PBE run on wurtzite aluminum nitride, (10-10)-oriented surface, 8.1 Å film finished: ionization energy = 5.64 eV; vs experiment: AlN (P63mc): ionisation energy = 9.5 eV (air-exposed epitaxial film, unchanged after sputter and anneal, synchrotron ARUPS)
r2SCAN run on titanium dioxide-II [Pbcn, no. 60], (100)-oriented surface, 6.8 Å film finished: ionization energy = 8.14 eV; vs experiment: TiO2 (anatase, I41/amd): ionisation energy = 7.3 eV (valence band maximum relative to vacuum)
r2SCAN run on orthorhombic ordered Ge0.5Si0.5O2 [Cmmm, no. 65], (010)-oriented surface, 12.3 Å film finished: ionization energy = 8.13 eV
PBE run on Hg2SSe [P3m1], (11-20) surface, 6.5 Å film finished: ionization energy = 5.73 eV
PBE0@PBE run on AgLiS [Cmcm], (100) surface, 6.8 Å film finished: ionization energy = 6.08 eV
PBEsol run on trigonal Zn2CaAsSb [P3m1, no. 156], (11-20)-oriented surface, 8.5 Å film finished: ionization energy = 4.11 eV
r2SCAN run on silicon nitride, thin (0001)-oriented layer, about 7 Å thick finished: ionization energy = 6.01 eV
revTPSS run on orthorhombic LaSO [Cmce, no. 64], (110)-oriented surface, 8.0 Å film finished: ionization energy = 3.62 eV
PBEsol run on trigonal Cd4As2S [P3m1, no. 156], (11-20)-oriented surface, 6.7 Å film finished: ionization energy = 5.20 eV
HSE06@PBE run on polar orthorhombic zirconia, (100)-oriented surface, 7.9 Å film finished: ionization energy = 8.51 eV
PBE+D3(BJ) run on trigonal ordered In0.5Ga0.5S [P-3m1, no. 164], isolated sheet, 1 layer (remark: doubtful) finished: ionization energy = 6.55 eV
HSE06@PBE run on monoclinic gallium(III) selenide, (010)-oriented surface, 5.8 Å film finished: ionization energy = 6.10 eV
HSE06@PBE run on monoclinic zinc metastannate [C2/m, no. 12], (100)-oriented surface, 19.0 Å film finished: ionization energy = 7.61 eV
revPBE+D3(BJ) run on rhombohedral sodium bismuth sulfide [R-3m, no. 166], (11-20)-oriented surface, 16.3 Å film finished: ionization energy = 4.71 eV
PBE+D3(BJ) run on hexagonal indium monotelluride [P6_3/mmc, no. 194], isolated sheet, 1 layer finished: ionization energy = 5.46 eV
r²SCAN+rVV10 run on orthorhombic chromium sulfide bromide [Pmmn, no. 59], isolated sheet, 2 layers finished: ionization energy = 6.37 eV
HSEsol run on rhombohedral ordered ZnS0.5Se0.5 [R3m, no. 160], (11-20)-oriented surface, 3.9 Å film finished: ionization energy = 6.63 eV
PBE0@PBE run on β-germanium nitride, (0001)-oriented surface, 4.6 Å film finished: ionization energy = 7.29 eV
MS2 run on rhombohedral ordered In0.5Al0.5Sb [R3m, no. 160], (11-20)-oriented surface, 9.0 Å film finished: ionization energy = 4.94 eV
PBE run on tetragonal AgLiF2 [I-42d, no. 122], (110)-oriented surface, 9.2 Å film finished: ionization energy = 6.23 eV
rev-vdW-DF2 run on α-tin selenide [Pnma, no. 62], isolated sheet, 2 layers finished: ionization energy = 4.55 eV; vs experiment: SnSe (orthorhombic (GeS-type, Pnma)): ionisation energy = 4.92 eV ((100) face, XPS secondary cut-off)
revPBE run on monoclinic ordered Sn0.5Ge0.5Te [Cm, no. 8], (010)-oriented surface, 12.9 Å film finished: ionization energy = 4.62 eV
PBEsol run on MgIn2HfO6 [P-3m1], (11-20) surface, 3.5 Å film finished: ionization energy = 6.23 eV
PBE run on tetragonal ordered ZnSe0.8Te0.2 [I-4m2, no. 119], (100)-oriented surface, 8.3 Å film finished: ionization energy = 5.38 eV